Calculated properties

## TaPt$_2$Se$_5$Te in Cm
HSE06+D3(BJ) results
DOS near E$_F$ (about ±0.4 eV): 0.206 states/eV per atom

## ordered Sn$_{0.4}$Ge$_{0.3}$Si$_{0.3}$ in R3m
r2SCAN results
unit cell dimension a: 4.213 Å
lattice parameter c: 52.01 Å
density: 4.842 g cm⁻³
⟨d$_{NN}$⟩: 2.536 Å
mean separation ⟨d⟩ between silicon and its 4 closest neighbors: 2.520 Å

## copper(I) dicyanamide (CuC$_2$N$_3$) in Cmcm, under biaxial strain of -1% in the (010) plane
rVV10 results
remark: doubtful: it relaxed to a cell whose proportions differ from the given one's by over 8%; without LO-TO splitting
ω$_{max}$(Γ): 2361 1/cm
experiment: unstrained CuC2N3 (Cmcm): highest zone-centre phonon 2294 cm⁻¹ (powder, Raman and infrared spectroscopy)

## NaAuS2 in P4/mbm
PET-MAD-S 1.6+D3(BJ) (machine-learned potential) results
stiffness matrix element C11: 37.71 GPa
stiffness matrix element C12: 34.95 GPa
stiffness matrix element C13: 14.14 GPa
stiffness matrix element C33: 137.8 GPa
stiffness matrix element C44: -0.64 GPa

## LaPdMnGe2 in I-4m2, +2% biaxial strain in the (110) plane, other dimensions held
GAM results
computed band gap: 0.0 eV

## Zn$_5$S$_3$SeTe in R3m, under biaxial strain of +1.5% in the (10-10) plane
HSE06 results
computed band gap: 1.0 eV

## SrSnV$_2$O$_8$ in P-3m1, under biaxial strain of -3% in the (11-20) plane
r2SCAN results
unit cell dimension a: 5.478 Å
lattice parameter c: 6.668 Å
density: 4.070 g cm⁻³
⟨d$_{NN}$⟩: 1.787 Å
shortest bond length from O to its first coordination sphere: 1.629 Å
longest O–neighbour distance in the first coordination sphere: 1.732 Å

## Mg2Cu2Al in Immm, on the lattice of Mg2Pd2Al
r²SCAN+SOC results
DOS near E$_F$ (about ±0.2 eV): 0.280 states/eV per atom

## AgCuSb in F-43m, -4.5% (001) biaxial strain, out-of-plane dimension fixed
HSE06 results
DOS near E$_F$ (about ±0.2 eV): 0.268 states/eV per atom
avg. Fermi velocity v$_F$: 12.15 10⁵ m/s
strain energy per atom: 49.56 meV/atom
average in-plane normal stress (+ tensile, − compressive): -10.16 GPa

## Zr$_2$VMn in R-3m
HSE06 results
net magnetic moment μ: 1.0 μ_B/atom

## Sn$_2$Si$_5$C in Cmm2
OFR2 results
E$_{form}$: 0.3 eV/atom

## La$_6$LuScO$_2$ in Fm-3m, under biaxial strain of +1% in the (001) plane
r2SCAN results
density: 6.538 g cm⁻³
⟨d$_{NN}$⟩: 2.788 Å
shortest bond length from Lu to its first coordination sphere: 3.642 Å
longest Lu–neighbour distance in the first coordination sphere: 3.675 Å
strain component in the direction normal to (001): -0.867 %